{"compound": "LuIn2Bi2As", "space_group": "P-6m2, #187", "system": "at 1 GPa", "method": "LDA", "change in volume [%]": -2.933}
{"compound": "Ga2Al3Sb5", "space_group": "Cm, #8", "system": "-4.5% biaxial strain in the (001) plane, other dimensions held", "method": "PBE", "mean distance to the nearest neighbour [Å]": 2.604, "shortest distance from Sb to its first shell of neighbours [Å]": 2.597, "longest distance from Sb to its first shell of neighbours [Å]": 2.638}
{"compound": "AlAsO4", "space_group": "I-4", "system": "-3% uniaxial strain along [001], other dimensions held", "method": "HSE06@PBE", "calculated smallest direct gap [eV]": 6.474}
{"compound": "Ba3Ca3InBiO2", "space_group": "P-4m2, #115", "method": "revPBE+D3(BJ)", "volume [Å³ per atom]": 28}
{"compound": "Si8C5Ge3", "space_group": "Pm, #6", "method": "SevenNet-l3i5 (machine-learned potential)", "volume [Å³ per atom]": 14}
{"compound": "In2PAs", "space_group": "Pm, #6", "method": "PBE0", "calculated smallest direct gap [eV]": 1.475}
{"compound": "filled skutterudite LaFe4P12", "method": "PBE", "volume [Å³ per atom]": 14, "lab value": "volume 14.13 Å³/atom (diffraction)"}
{"compound": "fcc gold", "method": "PBEsol", "bulk modulus [GPa]": 176, "lab value": "bulk modulus 167 GPa (fcc, ultrasonic)"}
{"compound": "Tl3NbS2Se2", "space_group": "Fmm2, #42", "method": "PBEsol", "energy of formation [eV per atom]": -0.6}
{"compound": "TaWSe4", "system": "sheet", "method": "PBE", "lattice constant a [Å]": 3.403, "lattice constant b [Å]": 5.899, "mean distance to the nearest neighbour [Å]": 2.566, "height between the outermost atoms [Å]": 3.392}
{"compound": "beta-trigermanium tetranitride", "space_group": "P6_3/m, #176", "method": "r2SCAN+D3(BJ)", "volume [Å³ per atom]": 12}
{"compound": "Cu2Al2Se3Te", "space_group": "C2, #5", "system": "+0.8% uniaxial strain along [100]", "method": "PBEsol", "hole mass (harmonic mean over directions) [m_e]": 0.301}
{"compound": "SnGeSeTe", "space_group": "Amm2, #38", "method": "PBE", "energy of formation [eV per atom]": -0.2}
{"compound": "elpasolite Rb2KInF6", "method": "PBEsol", "density [g/cm³]": 3.839, "mean distance to the nearest neighbour [Å]": 2.349, "lattice constant a [Å]": 9.123, "mean distance from the In site to its 6 nearest neighbours [Å]": 2.078, "lab value": "a = 9.091 Å (298 K, diffraction)"}
{"compound": "CsPbBr2I", "space_group": "Amm2, #38", "system": "+1.5% uniaxial strain along [100]", "method": "PBEsol", "volume [Å³ per atom]": 44}
{"compound": "Pt2GeSi", "space_group": "Pmc2_1, #26", "system": "+1% biaxial strain in the (001) plane", "method": "PBEsol", "density of states within about 0.2 eV of the Fermi level [states/eV per atom]": 0.238, "energy relative to the unstrained cell [meV/atom]": 2.391, "mean in-plane stress, positive in tension [GPa]": 2.565}
{"compound": "B2 NiAl", "space_group": "Pm-3m", "system": "+1% biaxial strain in the (001) plane", "method": "PBEsol", "density of states within about 0.2 eV of the Fermi level [states/eV per atom]": 0.417, "mean Fermi velocity [10⁵ m/s]": 7.311, "energy relative to the unstrained cell [meV/atom]": 0.904, "mean in-plane stress, positive in tension [GPa]": 1.381}
{"compound": "TaNb2W3C5", "space_group": "Cm, #8", "system": "+1% biaxial strain in the (010) plane", "method": "MACE-MPA-0 (machine-learned potential)", "energy relative to the unstrained cell [meV/atom]": 3.105, "mean in-plane stress, positive in tension [GPa]": 4.136}
{"compound": "tetragonal tungsten silicide", "space_group": "I4/mmm, #139", "system": "-3.6% uniaxial strain along [001]", "method": "r2SCAN+SOC", "calculated band gap [eV]": 0.0, "lab value": "WSi2 (hexagonal, P6222): band gap 0.4 eV (film, resistivity vs temperature)"}
{"compound": "ReSnSe4", "space_group": "P-6m2, #187", "method": "LDA", "energy of formation [eV per atom]": 0.0}
{"compound": "ice VIII (dihydrogen monoxide)", "space_group": "I4_1/amd, #141", "system": "+3.6% shear strain between [110] and [001]", "method": "PBE+D3(BJ)", "mean electron mass [electron masses]": 0.45}
{"compound": "yttrium orthochromite", "space_group": "Pnma, #62", "system": "-1% biaxial strain in the (100) plane", "method": "revTPSS", "remark": "not the ground state", "hole mass (harmonic mean over directions) [m_e]": 2.391, "largest spin moment on one atom [μB]": 2.757, "lab value": "unstrained YCrO3 (Pnma): ordered moment 2.96 μB (for Cr, 4.2 K)"}
{"compound": "SnAs2Se4", "system": "sheet, on the lattice of SnSc2Se4", "method": "HSE06", "calculated band gap [eV]": 0.4}
{"compound": "HfVO4", "space_group": "Pc", "system": "at 7.5 GPa", "method": "PBEsol", "net moment [μB per atom]": 0.2}
{"compound": "Ti4Ni4GeSi3", "space_group": "Pm, #6", "system": "+2.25% shear strain between [010] and [001]", "method": "PBE", "density of states within about 0.4 eV of the Fermi level [states/eV per atom]": 0.533}
{"compound": "HfTiN2", "space_group": "P4/mmm, #123", "system": "on the lattice of HfZrN2", "method": "MACE-MPA-0 (machine-learned potential)", "remark": "without LO-TO splitting", "top optical phonon [cm⁻¹]": 380}
{"compound": "Ga2BAl3N6", "space_group": "P31m, #157", "system": "+2% biaxial strain in the (0001) plane, other dimensions held", "method": "PET-OMAD-S (machine-learned potential)", "energy relative to the unstrained cell [meV/atom]": 12.76, "mean in-plane stress, positive in tension [GPa]": 9.818}
{"compound": "vacancy-ordered double perovskite Cs2SnCl6", "space_group": "Fm-3m", "system": "+2.4% uniaxial strain along [001], other dimensions held", "method": "PBEsol", "remark": "without LO-TO splitting", "top optical phonon [cm⁻¹]": 293, "lab value": "unstrained Cs2SnCl6 (vacancy-ordered double perovskite, Fm-3m): highest zone-centre phonon 308 cm⁻¹ (powder, Raman spectroscopy)"}
{"compound": "Ta3Si5", "space_group": "P4/mmm, #123", "method": "PET-OMAD-S (machine-learned potential)", "elastic constant C11 [GPa]": 103.1, "elastic constant C12 [GPa]": 271.8, "elastic constant C13 [GPa]": 157.7, "elastic constant C33 [GPa]": 210.9, "elastic constant C44 [GPa]": 71.38}
{"compound": "MoWN2", "space_group": "P4/mmm, #123", "system": "on the lattice of ZrWN2", "method": "PBEsol", "density of states within about 0.2 eV of the Fermi level [states/eV per atom]": 0.767, "mean Fermi velocity [10⁵ m/s]": 5.072}
{"compound": "MgZnO2", "space_group": "Pmn2_1, #31", "method": "optB88-vdW", "remark": "doubtful: it includes the strain energy of another functional's geometry", "energy relative to the P3m1 order [meV/atom]": -0.478}
{"compound": "LiBeAs", "space_group": "P4/nmm, #129", "system": "+0.75% biaxial strain in the (110) plane", "method": "SevenNet-0 (machine-learned potential)", "remark": "without LO-TO splitting", "top optical phonon [cm⁻¹]": 473}